PtRh<sub>2</sub>W<sub>3</sub> [P4/mmm] | SevenNet-0 (machine-learned potential) (remark: without LO-TO splitting) | highest-frequency Γ mode without LO–TO splitting: 221 cm^-1
InYF<sub>6</sub> [Fm-3m] | SevenNet-0 (machine-learned potential) (remark: without LO-TO splitting) | highest-frequency Γ mode without LO–TO splitting: 596 cm^-1
CaO<sub>2</sub> [Cmcm] | LDA (remark: doubtful: it relaxed to a cell whose proportions differ from the given one's by over 8%; without LO-TO splitting) | highest-frequency Γ mode without LO–TO splitting: 894 cm^-1
Pd<sub>2</sub>TlRbCs<sub>2</sub>S<sub>4</sub> [Cm], +1.12% [001]/[010] shear strain | r2SCAN (remark: without LO-TO splitting) | highest-frequency Γ mode without LO–TO splitting: 315 cm^-1
Si4C3Ge [Pmm2], +2% biaxial strain in the (001) plane, other dimensions held | PET-MAD-S 1.6 (machine-learned potential) (remark: without LO-TO splitting) | highest-frequency Γ mode without LO–TO splitting: 747 cm^-1
Zn<sub>3</sub>CdO<sub>4</sub> [P-4m2], uniaxial strain ε = -1% along [001] | r2SCAN (remark: without LO-TO splitting) | highest-frequency Γ mode without LO–TO splitting: 536 cm^-1
AlFeCo<sub>2</sub> [Fm-3m], uniaxial strain ε = -2.4% along [001] | HSE06 (remark: without LO-TO splitting) | highest-frequency Γ mode without LO–TO splitting: 362 cm^-1
HgNa<sub>2</sub>SiS<sub>2</sub>Se<sub>2</sub> [Fmm2] | PBEsol (remark: without LO-TO splitting) | highest-frequency Γ mode without LO–TO splitting: 489 cm^-1
Nb5Cr [Cmmm] | r2SCAN (remark: without LO-TO splitting) | highest-frequency Γ mode without LO–TO splitting: 245 cm^-1
CuNiMo [I4mm] | HISS (remark: without LO-TO splitting) | highest-frequency Γ mode without LO–TO splitting: 258 cm^-1
Li<sub>2</sub>BaSiTe<sub>3</sub>Se [Cm] | PBEsol (remark: without LO-TO splitting) | highest-frequency Γ mode without LO–TO splitting: 392 cm^-1
Cu3Au-type Pt<sub>3</sub>Cr, biaxially strained by +2.25% in the (110) plane | r2SCAN (remark: without LO-TO splitting) | highest-frequency Γ mode without LO–TO splitting: 207 cm^-1
MgCa<sub>2</sub>NP [P4/mmm] | SevenNet-0 (machine-learned potential) (remark: without LO-TO splitting) | highest-frequency Γ mode without LO–TO splitting: 450 cm^-1
LiSi<sub>2</sub>P<sub>3</sub> [Imm2], +1.5% [001]/[100] shear strain | HSE06 (remark: without LO-TO splitting) | highest-frequency Γ mode without LO–TO splitting: 536 cm^-1
NbTa<sub>3</sub>Li<sub>4</sub>O<sub>12</sub> [Im-3m] | SevenNet-0 (machine-learned potential) (remark: without LO-TO splitting) | highest-frequency Γ mode without LO–TO splitting: 942 cm^-1
LuCaNaH<sub>6</sub> [P-6] | r2SCAN (remark: without LO-TO splitting) | highest-frequency Γ mode without LO–TO splitting: 1256 cm^-1
YRb<sub>3</sub>Br<sub>6</sub> [R-3] | HSE03 (remark: without LO-TO splitting) | highest-frequency Γ mode without LO–TO splitting: 183 cm^-1
Co3PdC [Pm-3m] | r2SCAN (remark: without LO-TO splitting) | highest-frequency Γ mode without LO–TO splitting: 629 cm^-1
GaAl2P3 [P63mc] | PBEsol (remark: without LO-TO splitting) | highest-frequency Γ mode without LO–TO splitting: 473 cm^-1
Ir7Ga [Fm-3m] | r2SCAN (remark: without LO-TO splitting) | highest-frequency Γ mode without LO–TO splitting: 215 cm^-1
GaGe2SbSe5 [P3m1], on the lattice of ScGe2SbSe5 | rVV10 (remark: without LO-TO splitting) | highest-frequency Γ mode without LO–TO splitting: 223 cm^-1
InKRbF<sub>5</sub> [Pmmm] | PET-MAD-S 1.6 (machine-learned potential) (remark: without LO-TO splitting) | highest-frequency Γ mode without LO–TO splitting: 570 cm^-1
Y<sub>2</sub>O<sub>2</sub>BrI [P4mm], +2.25% [110]/[001] shear strain | r²SCAN+D3(BJ) (remark: without LO-TO splitting) | highest-frequency Γ mode without LO–TO splitting: 531 cm^-1
Na<sub>2</sub>Sr<sub>2</sub>AsPO<sub>8</sub> [Amm2] | MACE-MPA-0 (machine-learned potential) (remark: without LO-TO splitting) | highest-frequency Γ mode without LO–TO splitting: 1010 cm^-1
LiNbO3-type TiMgO<sub>3</sub>, biaxially strained by +2% in the (10-10) plane | PBEsol (remark: without LO-TO splitting) | highest-frequency Γ mode without LO–TO splitting: 770 cm^-1; vs experiment: unstrained TiMgO3 (R-3): highest zone-centre phonon = 714 cm⁻¹ (powder, 293 K, Raman spectroscopy)
SnPb<sub>2</sub>STe<sub>2</sub> [P3m1], at 3 gigapascals | PBEsol (remark: without LO-TO splitting) | highest-frequency Γ mode without LO–TO splitting: 189 cm^-1
LuAcNa<sub>2</sub>Se<sub>4</sub> [P2/m] | HSE06 (remark: without LO-TO splitting) | highest-frequency Γ mode without LO–TO splitting: 177 cm^-1
SnIn<sub>2</sub>MgAs<sub>4</sub> [I-42m], under biaxial strain of +1.5% in the (001) plane, other dimensions fixed | HSE06 (remark: without LO-TO splitting) | highest-frequency Γ mode without LO–TO splitting: 273 cm^-1
Mg<sub>4</sub>SrBa [F-43m] | r2SCAN (remark: without LO-TO splitting) | highest-frequency Γ mode without LO–TO splitting: 223 cm^-1
AuZrGe<sub>2</sub> [P4/nmm] | PBEsol (remark: without LO-TO splitting) | highest-frequency Γ mode without LO–TO splitting: 219 cm^-1
GaTa<sub>3</sub> [P4/mmm] | PBEsol (remark: without LO-TO splitting) | highest-frequency Γ mode without LO–TO splitting: 206 cm^-1
CaCs<sub>2</sub>I<sub>4</sub> [I4/mmm], under biaxial strain of +1.6% in the (001) plane, other dimensions fixed | PBEsol (remark: without LO-TO splitting) | highest-frequency Γ mode without LO–TO splitting: 173 cm^-1